When Y2AlSi [Amm2] is calculated with MS1, the volume is 24 Å^3/atom.

When intermetallic Ni5Cu3In4 [No. 156] (at 8 GPa) is calculated with DFT-PBEsol, the volume is 13 Å^3/atom.

When C22H10Cl4N2 [No. 2] (at 6 GPa) is calculated with rVV10, the volume is 10 Å^3/atom. In experiments on C22H10Cl4N2 (P-1) at ambient pressure, the volume is 12.57 Å³/atom (174 K, diffraction).

When Si3C2Ge [Cm] (-0.75% biaxial strain in the (001) plane) is calculated with DFT-PBEsol, the volume is 13 Å^3/atom.

We ran optB88-vdW on InGa2BSb4 [No. 160] and found that its volume is 28 Å^3/atom.

We ran BEEF-vdW on CaZrSO6 [P312] and found that its volume is 13 Å^3/atom.

When the barium lanthanum oxide BaLa2O2 [No. 139] is calculated with AM05 (remark: doubtful: it relaxed to a cell whose proportions differ from the given one's by over 8%), the volume is 32 Å^3/atom.

When the plutonium selenide PuSe [No. 221] is calculated with SevenNet-l3i5 (machine-learned potential), the volume is 24 Å^3/atom. In the lab, PuSe (Fm-3m) shows a volume of 24.05 Å³/atom (diffraction).

When the tungsten molybdenum chromium nitride W2Mo2CrN5 [No. 156] is calculated with DFT-r2SCAN, the volume is 10 Å^3/atom.

We ran r²SCAN+SOC on intermetallic Pd3PtCu4 [No. 229] and found that its volume is 13 Å^3/atom.

When MnSe [P63/mmc] is calculated with DFT-r2SCAN (remark: not the ground state; doubtful: it relaxed to a cell whose proportions differ from the given one's by over 8%), the volume is 21 Å^3/atom. Experiment gives MnSe (P63mc) a volume of 24.70 Å³/atom (diffraction).

We ran AM05 on intermetallic TaCoNi2 [No. 123] and found that its volume is 12 Å^3/atom.